Simulation summary

When Al2GaP3 [Cc, monoclinic] is calculated with PET-OMAD-S (machine-learned potential), the volume is 20.4 Å³ per atom.
We ran MACE-MPA-0 (machine-learned potential) on InCuAg2 [C2/m, monoclinic] and found that its volume is 17.5 Å³ per atom.
We ran DFT (r2SCAN) on Pd2MgCa2 [Immm, orthorhombic] and found that its volume is 22.7 Å³ per atom.
When Co5MoTa2 [Pmmm, orthorhombic] is calculated with MS-B86bl, the volume is 12.4 Å³ per atom.
When Rh3Ta (Pm-3m) is measured, the volume is 14.38 Å³/atom (diffraction). When Rh3Ta [P6_3/mmc, hexagonal] is calculated with DFT (PBEsol), the volume is 14.2 Å³ per atom.
When Nb5W3 [Cmmm] is calculated with hybrid DFT (HSE06), the volume is 16.9 Å³ per atom.
We ran MACE-MPA-0 (machine-learned potential) on ordered Ta0.5Nb0.5WCo6 [Fmm2, orthorhombic] and found that its volume is 12.0 Å³ per atom.
We ran MACE-MPA-0 (machine-learned potential) on Ba2Ti3Se8 [C2/m] and found that its volume is 28.8 Å³ per atom.
We ran MACE-MPA-0 (machine-learned potential) on AlSr2BaO [P4/mmm, tetragonal] and found that its volume is 29.5 Å³ per atom.
We ran DFT (PBEsol) on Al2Ti2Ag3Co [C222, orthorhombic] and found that its volume is 15.2 Å³ per atom.
When TlAlMo2O8 [P-3m1] is calculated with DFT (r2SCAN), the volume is 16.5 Å³ per atom.
We ran DFT (PBEsol) on VPbO3Cl [Pnma, orthorhombic] and found that its volume is 15.7 Å³ per atom.